Task: estimate the DFT-HSE06 result for CdBa$_2$SeO$_6$ in Fm-3m, #225.
Answer: calculated band gap 1.65 eV

Q: What does DFT-HSE06 give for VO(PO4) in P4/n?
A: The calculated band gap is 3.65 eV.

Q: What does DFT-HSE06 give for Zr2N2Te in P63/mmc?
A: The calculated band gap is 0.00 eV.

Task: estimate the DFT-HSE06 result for SrCa$_3$Ga$_4$Al$_2$O$_{14}$ in Cm, #8.
Answer: calculated band gap 4.62 eV

Q: What does r2SCANh give for SnCd$_8$Mg$_7$Si$_{16}$P$_{32}$ in P2, #3?
A: The calculated band gap is 0.75 eV.

Task: estimate the r2SCAN+rVV10 result for CuGaTeS in I212121.
Answer: calculated band gap 0.68 eV

Q: What does DFT-HSE06 give for spinel CdEr$_2$S$_4$ (remark: 4f levels left out)?
A: The calculated band gap is 2.10 eV.
In the lab, it shows an optical gap of 1.8 eV (spinel, approximate, optical absorption).

Task: estimate the r2SCAN+U result for Sn$_7$TiCr$_8$BiAs$_7$O$_{48}$ in C2, #5.
Answer: calculated band gap 1.73 eV

Q: What does DFT-r2SCAN give for Zr$_4$As$_5$ in P-3m1, #164?
A: The calculated band gap is 0.00 eV.

Task: estimate the r2SCAN+rVV10 result for MoSi$_2$N$_4$ in R3m, #160.
Answer: calculated band gap 2.04 eV
Measurements on MoSi2N4 (P-6m2) find a band gap of 1.94 eV (film, 2D layer grown by CVD).

Task: estimate the DFT-r2SCAN result for palladium ditelluride (PdTe$_2$) in Pnnm, #58.
Answer: calculated band gap 0.00 eV
Experimentally, PdTe2 (C6, P-3m1) has a band gap of 0 eV (a metal, no gap).

Q: What does DFT-HSE06 give for CuBiS in P1, #1?
A: The calculated band gap is 0.13 eV.

Task: estimate the DFT-HSE06 result for InBeMgLiTe$_4$ in I-4, #82.
Answer: calculated band gap 2.53 eV

Q: What does r2SCAN+rVV10 give for Mo$_3$Zn$_2$O$_8$ in P6$_3$mc, #186?
A: The calculated band gap is 1.92 eV.
Experiment gives it a band gap of 1.9 eV.

Task: estimate the DFT-HSE06 result for InBe$_2$HgCuTe$_5$ in C2, #5.
Answer: calculated band gap 1.69 eV

Task: estimate the DFT-HSE06 result for Be$_3$Cd$_8$O$_{11}$ in Cc, #9.
Answer: calculated band gap 1.98 eV

Task: estimate the an optimally tuned hybrid with spin-orbit coupling result for MgZn3O4 in Cmcm.
Answer: calculated band gap 4.24 eV
Experiment gives Mg0.25Zn0.75O (alloy, wurtzite, P63mc) a band gap of 3.8 eV (film, 300 K, optical absorption).

Task: estimate the DFT-HSE06 result for TiThYKO$_6$ in P4/nmm, #129.
Answer: calculated band gap 3.27 eV

Q: What does DFT-HSE06 give for X2-yttrium orthosilicate?
A: The calculated band gap is 6.48 eV.
When it is measured, the optical gap is 6.69 eV (8 K).

Q: What does r2SCAN+rVV10 give for Al$_2$HgSe$_2$ in P-3m1, #164?
A: The calculated band gap is 0.26 eV.

Task: estimate the DFT-HSE06 result for Ca$_2$OSe in Pmmn, #59.
Answer: calculated band gap 3.20 eV

Q: What does DFT-r2SCAN give for CmAs in Fm-3m?
A: The calculated band gap is 0.00 eV.

Task: estimate the DFT-r2SCAN result for AlLiC in Fddd, #70 (spin-restricted).
Answer: calculated band gap 1.37 eV

Q: What does r2SCAN+D4 give for Sb$_3$AsTe$_2$ in P3m1, #156?
A: The calculated band gap is 0.00 eV.

Task: estimate the r2SCANh result for Al$_7$GaLa$_7$PbO$_{24}$ in P1, #1.
Answer: calculated band gap 1.50 eV

Q: What does DFT-HSE06 give for Al$_2$NaKTe$_2$S$_2$ in C2/c, #15?
A: The calculated band gap is 3.37 eV.

Task: estimate the r2SCANh result for ZnGa14GeN16 in P-4m2.
Answer: calculated band gap 1.62 eV

Task: estimate the DFT-r2SCAN result for ternary skutterudite Ge$_3$Ir$_2$S$_3$ in R-3, #148.
Answer: calculated band gap 1.18 eV

Q: What does DFT-PBEsol give for Cr$_4$AlAgTe$_8$ in F-43m, #216?
A: The calculated band gap is 0.11 eV.

Task: estimate the DFT-r2SCAN result for MgCa$_6$O$_7$ in R-3, #148.
Answer: calculated band gap 4.43 eV

Q: What does DFT-HSE06 give for TiNi$_7$Y$_7$LiF$_{40}$ in P1, #1?
A: The calculated band gap is 4.21 eV.

Q: What does DFT-r2SCAN give for Hf$_3$Sc$_5$ in Amm2, #38?
A: The calculated band gap is 0.00 eV.